At the DFT-PBEsol level, Al4Fe3MnY2C2 in Fmmm shows a ΔH_f of -0.39 eV atom⁻¹.

At the DFT-PBEsol level, PoAlGaSe4 in I-4 shows a hole effective mass (harmonic mean over directions) of 0.684 m0, a G_H of 20.47 GPa, a Hill Young's modulus E_H of 47.02 GPa, an elastic tensor component C11 of 48.76 GPa and an elastic tensor component C12 of -4.81 GPa.

According to DFT-HSE06, SnCo in P2_1/m has a D(E) averaged from about 0.2 eV below to about 0.2 eV above E_F of 0.508 states/eV per atom and a ⟨v_F⟩ of 4.375 10⁵ m/s.

At the rev-vdW-DF2 level, 2H-WSe2 in P63/mmc (-3% uniaxial strain along [11-20]) (remark: without LO-TO splitting) shows a highest phonon wavenumber at q = 0 (without LO–TO splitting) of 303 cm-1. Experimentally, unstrained WSe2 (P63/mmc) has a highest zone-centre phonon of 310 cm⁻¹ (resonant Raman scattering).

According to TM, Mo3ZrC2N2 in Pmmm has a D(E) averaged from about 0.2 eV below to about 0.2 eV above E_F of 0.668 states/eV per atom.

At the mBEEF level, Hf3S2SeTe3 in R3 (remark: doubtful: the gap is so narrow that the bands may be crossed or inverted) shows a computed min. direct gap of 0.844 eV.

According to DFT-PBEsol, ordered Sr0.5Ca0.5O in R-3m (-1.5% isotropic strain within the (11-20) plane) has a minimum optical phonon frequency ω_min at the Γ point (imaginary modes negative) of 142.1 cm-1, a κ_l,avg (300 K) of 9.015 W/mK, a lattice thermal conductivity κ_⊥ (normal to c) at 300 K of 9.183 W/mK, a c-axis lattice thermal conductivity at 300 K of 8.680 W/mK and a lattice thermal conductivity (κ_xx + κ_yy + κ_zz)/3 at 300 K with one isotope per element of 9.084 W/mK.

At the Stillinger-Weber (force field) level, HgZnSeTe in P3m1 (+1.5% isotropic strain within the (001) plane) shows a volume of 28.3 Å3/atom.